In the lab, Zr2Co (I4/mcm) shows a volume of 18.62 Å³/atom (diffraction). We ran LAK on Zr2Co (I4/mmm) and found that its V/N is 20 Å³ per atom.